Simulation summary

Al (aluminium) | SevenNet-l3i5 (machine-learned potential) | bulk modulus: 76 GPa; vs experimental value: bulk modulus 76 GPa (polycrystal, average value)
α-elemental tin | WC | bulk modulus: 43 GPa; vs experimental value: bulk modulus 42.6 GPa (α (diamond cubic))
IrNi3Si4 (Pm) | SevenNet-0 (machine-learned potential) | bulk modulus: 175 GPa
tetragonal PtAl₂ (platinum dialuminide) (I4/mmm) | DFT-PBEsol | bulk modulus: 157 GPa
tetragonal Al1 Cs2 Cu1 I6 (P4/mmm) | PET-OMAD-S (machine-learned potential) | bulk modulus: 23 GPa
trigonal C2 Ge1 Si3 (P3m1) | PET-OMAD-S (machine-learned potential) | bulk modulus: 141 GPa
InGaAlP3 (Imm2) | DFT-PBEsol | bulk modulus: 79 GPa
orthorhombic Hf1 Si4 Ta2 Ti1 (Pmmm) | PET-OMat-S (machine-learned potential) | bulk modulus: 152 GPa
tetragonal Co3 Fe1 Mn1 Ni3 (P4mm) | PET-OMat-S (machine-learned potential) | bulk modulus: 168 GPa
tetragonal Cs3 Nb1 O8 (I4̄2m) | DFT-PBE | bulk modulus: 24 GPa
orthorhombic Al2 As1 P1 (Pmn2₁) | DFT-r2SCAN | bulk modulus: 83 GPa
trigonal C6 Pb1 Si5 (P3m1) | MACE-MPA-0 (machine-learned potential) | bulk modulus: 205 GPa
tetragonal Co2 Hf1 V2 (I4/mmm) | MACE-MPA-0 (machine-learned potential) | bulk modulus: 142 GPa
monoclinic Ge1 Si1 (P2₁) | DFT-r2SCAN | bulk modulus: 74 GPa
rhombohedral Li1 O2 Sb1 (R3̄m) | PBE+D3(BJ) | bulk modulus: 79 GPa
orthorhombic Al1 Mo1 Pt2 (Pmm2) | MACE-MPA-0 (machine-learned potential) | bulk modulus: 246 GPa
KMgYN2 (P-4m2) | DFT (LDA) | bulk modulus: 44 GPa
cubic Al4 P3 Sb1 (P4̄3m), at the lattice parameters of Al₄AsP₃ | PET-MAD-S 1.6 (machine-learned potential) | bulk modulus: 92 GPa
rhombohedral B1 In1 N1 Sb1 (R3m) | DFT (LDA) | bulk modulus: 101 GPa
rhombohedral Al1 As2 Ga1 (R3m), at the lattice parameters of GaAlP₂ | DFT-PBEsol | bulk modulus: 109 GPa
Sc5AlN6 (C2/m) | PET-MAD-S 1.6+D3(BJ) (machine-learned potential) | bulk modulus: 212 GPa
hexagonal Mo1 O4 W1 (P6̄m2) | PBE+D3(BJ) | bulk modulus: 107 GPa
monoclinic Ag2 Co1 Cu1 (P2/m) | EAM (force field) | bulk modulus: 135 GPa
TlInNP (R3m) | PET-MAD-S 1.6 (machine-learned potential) | bulk modulus: 81 GPa
Cu6Cr2O8BrCl (P4mm) | PET-OMat-S (machine-learned potential) | bulk modulus: 122 GPa
tetragonal Bi1 Fe1 O2 S1 (P4mm) | MACE-MPA-0 (machine-learned potential) (remark: not the ground state) | bulk modulus: 114 GPa
tetragonal Ca1 Nb2 O6 Pb1 (P4/mmm) | MACE-MPA-0 (machine-learned potential) | bulk modulus: 172 GPa
rhombohedral CuGaO₂ (copper(I) gallium oxide) (R3m) | SevenNet-l3i5 (machine-learned potential) | bulk modulus: 101 GPa; vs experimental value: CuGaO2 (delafossite, R-3m): bulk modulus 202 GPa (powder)
cubic F3 Na1 Ni1 (Pm3̄m) | PBE+U (remark: doubtful) | bulk modulus: 84 GPa
Cu3Au-type Ag₃Au, at the lattice parameters of Ag₃In | SevenNet-l3i5 (machine-learned potential) | bulk modulus: 76 GPa
rhombohedral Bi1 Na2 O6 V1 (R3) | MACE-MPA-0 (machine-learned potential) | bulk modulus: 84 GPa
monoclinic Co3 Pt1 Te4 (P2/m) | MACE-MPA-0 (machine-learned potential) | bulk modulus: 96 GPa